{"compound": "indium gallium antimonide (InGa3Sb4)", "space_group": "R3m, #160", "method": "MACE-MPA-0 (machine-learned potential)", "volume [A^3/atom]": 31}
{"compound": "strontium niobium tin oxide (Sr2NbSnO6)", "space_group": "I4/m, #87", "method": "MACE-MPA-0 (machine-learned potential)", "volume [A^3/atom]": 14}
{"compound": "SnSi3O8", "space_group": "Immm, #71", "system": "(001) plane strained biaxially by -1%", "method": "SevenNet-l3i5 (machine-learned potential)", "volume [A^3/atom]": 9}
{"compound": "Ga2CuSiN4", "space_group": "P-6m2, #187", "method": "DFT-PBEsol", "volume [A^3/atom]": 10}
{"compound": "tantalum hafnium carbide (TaHfC2)", "space_group": "P-6m2, #187", "method": "RPBE", "volume [A^3/atom]": 12}
{"compound": "TaN", "space_group": "P-62m", "system": "+2% biaxial strain in the (0001) plane", "method": "DFT-PBEsol", "volume [A^3/atom]": 12, "observed": "unstrained TaN (P-62m): volume = 11.34 Å³/atom (diffraction)"}
{"compound": "B2 HfCo", "space_group": "Pm-3m", "method": "MACE-MPA-0 (machine-learned potential)", "volume [A^3/atom]": 16, "observed": "volume = 15.84 Å³/atom (diffraction)"}
{"compound": "BaCaTi2O6", "space_group": "P4mm", "system": "+1.5% biaxial strain in the (001) plane", "method": "DFT-PBE", "volume [A^3/atom]": 13}
{"compound": "InTlAsBr", "space_group": "Fmmm, #69", "system": "(001) plane strained biaxially by -1.5%", "method": "DFT-PBE", "volume [A^3/atom]": 31}
{"compound": "rutile MnF2", "space_group": "P42/mnm", "method": "PW91", "remark": "not the ground state", "volume [A^3/atom]": 13, "observed": "volume = 13.10 Å³/atom (diffraction)"}
{"compound": "NaFe4Sb12", "space_group": "Im-3", "system": "+4.5% biaxial strain in the (001) plane", "method": "DFT-PBE", "volume [A^3/atom]": 25}
{"compound": "CoCuNiSn intermetallic", "space_group": "F-43m, #216", "method": "DFT-PBEsol", "volume [A^3/atom]": 13}
{"compound": "wurtzite ZnTe", "method": "DFT-PBEsol", "volume [A^3/atom]": 28, "observed": "volume = 27.59 Å³/atom (diffraction)"}
{"compound": "MnFePtNi intermetallic", "space_group": "Pmmm, #47", "method": "DFT-PBEsol", "remark": "not the ground state", "volume [A^3/atom]": 12}
{"compound": "BiSbSeTe2", "space_group": "C2/m", "system": "C2/m order with 67% unlike pairs", "method": "PBE+D3", "volume [A^3/atom]": 32}
{"compound": "titanium niobium silicide (Ti3NbSi8)", "space_group": "C222, #21", "method": "optB86b-vdW", "volume [A^3/atom]": 14}
{"compound": "In2AsSb", "space_group": "R3m, #160", "method": "PET-MAD-S 1.6 (machine-learned potential)", "volume [A^3/atom]": 32}
{"compound": "Na2CoPbO4", "space_group": "C2/m", "method": "DFT-PBE", "volume [A^3/atom]": 13}
{"compound": "strontium calcium oxide (SrCaO2)", "space_group": "R-3m, #166", "method": "MACE-MPA-0 (machine-learned potential)", "volume [A^3/atom]": 16}
{"compound": "Cd4S3Te", "space_group": "P3m1, #156", "system": "(0001) plane strained biaxially by -2.4%", "method": "DFT (r2SCAN)", "volume [A^3/atom]": 27}
{"compound": "BiCuSeCl2", "space_group": "Cmcm, #63", "system": "(001) plane strained biaxially by +1.6%", "method": "PET-MAD-S 1.6+D3(BJ) (machine-learned potential)", "volume [A^3/atom]": 23}
{"compound": "chromium gallium oxide (Cr3GaO)", "space_group": "Pm-3m, #221", "system": "at p = 15 GPa", "method": "SevenNet-l3i5 (machine-learned potential)", "volume [A^3/atom]": 10}
{"compound": "Ag2K2SeTe", "space_group": "P4mm, #99", "system": "(001) plane strained biaxially by +1%", "method": "PET-OMat-S (machine-learned potential)", "volume [A^3/atom]": 29}
{"compound": "Al4TeSeP2", "space_group": "Fmm2, #42", "method": "PET-OMat-S (machine-learned potential)", "volume [A^3/atom]": 22}
{"compound": "bismuth manganese oxide (BiMn3O6)", "space_group": "P6_3mc, #186", "method": "PBE+U", "volume [A^3/atom]": 13}
{"compound": "SnGeSi", "space_group": "Imm2, #44", "system": "uniaxial strain ∥ [100]: +2%", "method": "DFT-PBE", "volume [A^3/atom]": 27}
{"compound": "rock-salt VN", "method": "GFN1-xTB (tight binding)", "volume [A^3/atom]": 8, "observed": "volume = 8.82 Å³/atom (293 K, diffraction)"}
{"compound": "Ga2PBr", "space_group": "P-6m2, #187", "method": "rev-vdW-DF2", "volume [A^3/atom]": 30}
{"compound": "Pb3S2Te", "space_group": "I4/mmm, #139", "system": "uniaxial strain ∥ [001]: -1%", "method": "PET-OMat-S (machine-learned potential)", "volume [A^3/atom]": 30}
{"compound": "tetragonal SrC2", "space_group": "I4/mmm, #139", "system": "uniaxial strain ∥ [001]: +2%", "method": "DFT-PBEsol", "volume [A^3/atom]": 19, "observed": "unstrained SrC2 (I4/mmm): volume = 19.09 Å³/atom (diffraction)"}
{"compound": "LaNaSeTe", "space_group": "R3m, #160", "method": "PET-MAD-S 1.6 (machine-learned potential)", "volume [A^3/atom]": 31}
{"compound": "scandium iron germanide (ScFeGe)", "space_group": "P-62m, #189", "method": "PET-OMat-S (machine-learned potential)", "volume [A^3/atom]": 16}